DFT results

MgZnSSe in Pmm2 (-1% axial strain in the [001] direction) was studied in PBEsol+SOC, where its computed smallest direct gap equals 1.789 eV.
LaBiAl₂O₆ in P4₂/mcm was studied in DFT-PBEsol, where its density equals 7.651 g/cm³, its mean distance to the nearest neighbour equals 2.020 Å, its lattice constant a equals 5.319 Å and its lattice constant c equals 7.638 Å.
Within rev-vdW-DF2, Ge₂SbGaTe₅ in P3m1 (+0.5% isotropic strain within the (0001) plane) is found to have a volume of 28 Å³ per atom.
Within PET-OMat-S (machine-learned potential), ZrTi₃Si₃Ge in Pm (-1.5% isotropic strain within the (001) plane) is found to have an energy relative to the unstrained cell of 5.670 meV/atom and a mean in-plane stress, positive in tension of -3.799 GPa.
Within SCAN, a 2D sheet of BiIn₂SbTe₆ (uniaxial strain ε_xx = +2%, x ∥ shortest lattice vector) is found to have an electron affinity of 5.2 eV.
Fe₅Ni in Cmmm (+1% axial strain in the [100] direction) was studied in DFT-PBE, where its density of states within about 0.2 eV of the Fermi level equals 1.039 states/eV per atom, its spin polarisation near the Fermi level equals 13.51 % and its largest spin moment on one atom equals 2.353 μB.
SnGe in Pmm2 (-3% axial strain in the [010] direction) was studied in GFN1-xTB (tight binding), where its energy relative to the unstrained cell equals 4.684 meV/atom and its uniaxial stress, positive in tension equals -1.710 GPa.
Within SevenNet-0 (machine-learned potential), NaLaSn₂O₆ in Amm2 is found to have a lowest optical phonon at the zone centre (negative if imaginary) of -82.57 cm⁻¹.
Within DFT-PBEsol, TiCr₃O₆ in R3 is found to have a density of states at the Fermi level of 0.383 states/eV per atom, a spin polarisation near the Fermi level of -100 % and a largest spin moment on one atom of 2.163 μB.
GaBAsSb in Pmm2 was studied in DFT-PBE (remark: without LO-TO splitting), where its highest zone-center phonon equals 546 cm⁻¹.
Within DFT-PBEsol, a sheet of CoC2N2S2 (+6% uniaxial strain in its plane, at right angles to a shortest lattice vector, other dimensions held) is found to have a largest spin moment on one atom of 0.849 μB.
Measurements on unstrained Bi2Te2Se (kawazulite, rhombohedral tetradymite-type, R-3m) find a band gap of 0.3 eV (single crystal, 295 K, infrared reflectance with Kramers-Kronig analysis). Bi₂Te₂Se in R3m (-0.8% axial strain in the [1-100] direction) was studied in DFT (LDA), where its computed band gap equals 0.3 eV.